Computed values

| Crystal | Symmetry | Case | Functional | Remark | Formation energy [eV per atom] | experiment |
|---|---|---|---|---|---|---|
| PtRuPd2Ni2Si3 | #38 | - | MACE-MPA-0 (machine-learned potential) | - | -0.6 | - |
| ZrTiN2 | #123 | - | PET-MAD-S 1.6 (machine-learned potential) | - | -1.9 | - |
| Ti12In2GaSn | #187 | - | r²SCAN | doubtful: it includes the strain energy of another functional's geometry | -0.3 | - |
| B2NP | #156 | - | PBE | - | -0.2 | - |
| Sb4Se3S3 | - | two-dimensional crystal | PBE | doubtful: it includes the strain energy of another functional's geometry | -0.2 | - |
| La2Mg5Cd3 | C222 | - | PBEsol | - | -0.1 | - |
| NiMn | #166 | - | PBE | doubtful: it includes the strain energy of another functional's geometry | 0.1 | - |
| wurtzite BN | - | - | PET-MAD-S 1.6 (machine-learned potential) | - | -1.3 | formation enthalpy -263.2 kJ/mol (powder, 298.15 K, fluorine bomb calorimetry) |
| PtNiGeSi | #11 | - | PET-OMat-S (machine-learned potential) | - | -0.5 | - |
| LaBr2Cl | #6 | - | PBE | doubtful: it includes the strain energy of another functional's geometry | -2.2 | - |
| Na2GeTeO6 | #146 | - | PBEsol | - | -1.6 | - |
| SiGe | C2/m | - | r²SCAN | doubtful: it includes the strain energy of another functional's geometry | 0.0 | - |
| Hf4ZrC5 | #166 | - | PBE | - | -1.0 | - |
| ZrCrRu2 | #123 | - | PBEsol | doubtful: it includes the strain energy of another functional's geometry | -0.1 | - |
| Ta5NbHgSn | #25 | - | PBE | - | 0.1 | - |
| Ca2GaTaO6 | #87 | - | SevenNet-0 (machine-learned potential) | - | -2.8 | - |
| B6AsP2Sb3 | #157 | - | rSCAN | - | 0.1 | - |
| HfZrS4 | #11 | two-dimensional crystal, 1L | PET-OMat-S+D3(BJ) (machine-learned potential) | - | -1.6 | - |
| Ge2P2Te | #164 | two-dimensional crystal, 1L | PBE+D3(BJ) | - | 0.2 | - |
| Ti2SO3 | #38 | - | SevenNet-l3i5 (machine-learned potential) | - | -2.5 | - |
| Tl3Al3P3SbAs2 | #157 | - | PET-OMat-S+D3(BJ) (machine-learned potential) | - | -0.1 | - |
| Si3Ge3N8 | Pm | - | PBE | - | -0.5 | - |
| Hf8Zr4AlGa3 | Fmm2 | - | PET-OMat-S (machine-learned potential) | - | -0.2 | - |
| BaSr2PbO | P4/mmm | - | MACE-MPA-0 (machine-learned potential) | - | -1.5 | - |